DFT results

Formula; Space group; System; Method; Remark; Volume per atom [Å3/atom]; lab value
B2 ZrRu; Pm-3m; -1.2% biaxial strain in the (001) plane; PBE; -; 17.3; unstrained ZrRu (Pm-3m): volume 17.21 Å³/atom (diffraction)
rock-salt bismuth monoselenide; -; -; PBE+D4; -; 28.0; volume 26.87 Å³/atom (diffraction)
Cs2PbO3; Cmcm; +1% biaxial strain in the (001) plane; MACE-MPA-0+D3(BJ) (machine-learned potential); -; 23.0; -
CsCl-type CuPd; -; -1% biaxial strain in the (001) plane; SevenNet-0 (machine-learned potential); -; 13.7; unstrained CuPd (Pm-3m): volume 13.34 Å³/atom (diffraction)
hexagonal LiGd2Si3; P6/mmm, no. 191; -; PBE+U; -; 19.7; -
monoclinic HfZrO4 (HZO); Pc, no. 7; -2% uniaxial strain along [010]; PBE; -; 11.4; -
tetragonal NbSi2C3; I-4m2, no. 119; -; PET-OMat-S (machine-learned potential); -; 11.8; -
orthorhombic HfTiSi4; Amm2, no. 38; -0.75% uniaxial strain along [100]; PET-OMAD-S (machine-learned potential); -; 14.9; -
Ba2ZrTiO6; P4/mmm; +0.8% uniaxial strain along [110]; SevenNet-l3i5 (machine-learned potential); -; 14.4; -
orthorhombic Al4NP2As; Amm2, no. 38; at 8 GPa; GFN1-xTB (tight binding); -; 17.5; -
tetragonal Mo4N3; I4/mmm, no. 139; -; PET-OMat-S (machine-learned potential); -; 11.0; -
α-silicon nitride; -; +3% biaxial strain in the (0001) plane; LDA; -; 10.8; unstrained Si3N4 (P31c): volume 10.49 Å³/atom (diffraction)
orthorhombic Pb3Si5; Pmm2, no. 25; +2% biaxial strain in the (001) plane; PBEsol; -; 27.0; -
wurtzite zinc selenide; P63mc, no. 186; +2% biaxial strain in the (0001) plane; PBE; -; 24.2; unstrained ZnSe (P63mc): volume 22.39 Å³/atom (diffraction)
SrTiO3; Amm2; -; r²SCAN; -; 12.0; SrTiO3 (Pm-3m): volume 11.91 Å³/atom (diffraction)
tetragonal MnAlSn; P4/nmm, no. 129; -; PBEsol; -; 16.8; -
triclinic Na4TeO5; P-1, no. 2; -; PET-OMat-S+D3(BJ) (machine-learned potential); -; 12.2; volume 11.88 Å³/atom (diffraction)
Mg3ZnS3Se; Pmm2; -; PET-MAD-S 1.6 (machine-learned potential); -; 22.7; -
KLiH2O2; C2; -; PBEsol+D3(BJ); doubtful: it relaxed to a cell whose proportions differ from the given one's by over 8%; 11.3; -
trigonal Mo2Se3Te; P3m1, no. 156; +1% biaxial strain in the (0001) plane; PBE+D3(BJ); -; 21.1; -
B20 PtAl; -; at 6 GPa; r²SCAN; -; 14.1; -
orthorhombic ZrW; Cmmm, no. 65; -; RPBE; -; 18.9; -
rhombohedral Ta3Nb2C5; R-3m, no. 166; +0.5% biaxial strain in the (0001) plane; PET-MAD-S 1.6 (machine-learned potential); -; 11.3; -
cubic Ge2SnTiO6; Fm-3m, no. 225; at 3 GPa; PBE; -; 12.4; -
trigonal CdZn3S2Se2; P3m1, no. 156; -; Stillinger-Weber (force field); -; 22.4; -
WP2; C2/m; -0.75% uniaxial strain along [100]; PET-OMat-S (machine-learned potential); -; 14.9; unstrained WP2 (C2/m): volume 14.60 Å³/atom (diffraction)
rhombohedral antimony; -; at 4 GPa; PBEsol; -; 27.7; Sb (R-3m) at ambient pressure: volume 30.14 Å³/atom (diffraction)
orthorhombic VWO5; Pmm2, no. 25; +4.5% biaxial strain in the (001) plane; PBE; -; 14.0; -
t-selenium; -; -1% biaxial strain in the (0001) plane; PET-MAD-S 1.6+D3(BJ) (machine-learned potential); doubtful: it relaxed to a cell whose proportions differ from the given one's by over 8%; 27.1; unstrained Se (P3121): volume 26.10 Å³/atom (diffraction)
1T-PtSe2; P-3m1; -1.2% biaxial strain in the (0001) plane; PBE+D3(BJ); -; 19.6; unstrained PtSe2 (P-3m1): volume 20.18 Å³/atom (diffraction)
orthorhombic BaCaZr2O6; Imm2, no. 44; -0.75% uniaxial strain along [100]; PET-OMat-S (machine-learned potential); -; 14.2; -
trigonal SnMoS3Se; P3m1, no. 156; at 6 GPa; PBE+D3(BJ); -; 18.2; -